titanite-type CaSi2O5; vdW-DF3-opt2; a: 6.357 angstrom; b-axis length: 8.428 angstrom; lattice constant c: 6.575 angstrom; beta: 113.19 °; vs measured: a = 6.342 Å (single crystal, single-crystal X-ray diffraction at room pressure, on the paper's own axes)
tetragonal zinc phosphide; optB86b-vdW; a: 8.066 angstrom; lattice constant c: 11.344 angstrom; vs measured: a = 8.09, c = 11.45 Å (tetragonal)
cubic perovskite rubidium calcium fluoride; r2SCAN0; a: 4.434 angstrom; vs measured: a = 4.452 Å (cubic perovskite, X-ray powder diffraction)
EuZn2P2 [P-3m1]; HSE; a: 4.089 angstrom; lattice constant c: 7.008 angstrom; vs measured: a = 4.086, c = 7.006 Å (single crystal, 293 K, single-crystal XRD)
tetragonal cerium orthovanadate [I41/amd]; B3LYP; a: 7.462 angstrom; lattice constant c: 6.543 angstrom; vs measured: a = 7.399, c = 6.496 Å (zircon)
tarapacaite (potassium chromate(VI)); r2SCAN+D3; a: 7.590 angstrom; b-axis length: 5.797 angstrom; lattice constant c: 10.264 angstrom; vs measured: a = 5.92 Å (oP28, on the paper's own axes)
cubic Ni2MnGa [Fm-3m]; r2SCAN+rVV10; a: 5.747 angstrom; vs measured: a = 5.825 Å (L2_1, 298 K)
cubic iridium triantimonide [Im-3]; r2SCAN0; a: 9.241 angstrom; vs measured: a = 9.253 Å (skutterudite, 298 K)
yttrium aluminum garnet (Y3Al5O12); revPBE; a: 12.184 angstrom; vs measured: a = 12.03 Å (garnet)
wurtzite gallium(III) nitride; AM05; a: 3.186 angstrom; lattice constant c: 5.188 angstrom; vs measured: a = 3.19, c = 5.189 Å (wurtzite, 298 K)
orthorhombic Cs2AgVS4 [Fddd]; BLYP; a: 6.033 angstrom; b-axis length: 14.815 angstrom; lattice constant c: 25.674 angstrom; vs measured: a = 5.846, b = 13.943, c = 24.241 Å (diffraction, on the paper's own axes)
rhombohedral AgBiP2Se6 [R-3]; HSEsol; a: 6.615 angstrom; lattice constant c: 40.772 angstrom; vs measured: a = 6.652, c = 39.615 Å (single crystal, 298 K, single-crystal X-ray diffraction)